First-principles data

hexagonal Co4Ni3Pd (space group P-6m2, #187) | MACE-MPA-0 (machine-learned potential) | atomic volume 12 Å³/atom
Zn4SSe2Te (space group Pmm2), at 1 GPa | WC | atomic volume 23 Å³/atom
cubic LaIrSi (space group P213, #198) | r2SCAN meta-GGA | atomic volume 22 Å³/atom [experimental value: volume = 21.47 Å³/atom (diffraction)]
monoclinic La4Zr3TiBi2Sb2 (space group C2, #5) | PET-OMat-S (machine-learned potential) | atomic volume 28 Å³/atom
orthorhombic MgNb2S4 (space group Pnnm, #58) | r2SCAN meta-GGA | atomic volume 18 Å³/atom
Sr3TiFe2O9 (space group P4/mmm) | PET-OMat-S (machine-learned potential) | atomic volume 12 Å³/atom
rhombohedral InMoN2 (space group R-3m, #166) | MACE-MPA-0 (machine-learned potential) | atomic volume 12 Å³/atom
tetragonal HfCd (space group P4/nmm, #129) | vdW-DF2 | atomic volume 24 Å³/atom
tetragonal Hf3ScAs2 (space group P-4m2, #115) | GGA-PBEsol | atomic volume 18 Å³/atom
Ba2SnTiO6 (space group Fm-3m) | DFT-LDA | atomic volume 13 Å³/atom
RbIrAsO6 (space group P312) | r2SCAN meta-GGA | atomic volume 16 Å³/atom
tetragonal LiZn2ScO4 (space group I-42m, #121) | r2SCAN meta-GGA | atomic volume 12 Å³/atom
hexagonal MgAu2Ga (space group P63/mmc, #194), biaxially strained by +0.5% in the (11-20) plane | r2SCAN meta-GGA | atomic volume 18 Å³/atom [experimental value: unstrained MgAu2Ga (P63/mmc): volume = 17.91 Å³/atom (297 K, diffraction)]
SnHg5S6 (space group P2/m) | PET-OMat-S (machine-learned potential) | atomic volume 23 Å³/atom
monoclinic CuTa2W5 (space group Pm, #6) | r2SCAN meta-GGA | atomic volume 16 Å³/atom
trigonal Ti4W5 (space group P-3m1, #164), biaxially strained by +1% in the (10-10) plane | GGA-PBEsol | atomic volume 16 Å³/atom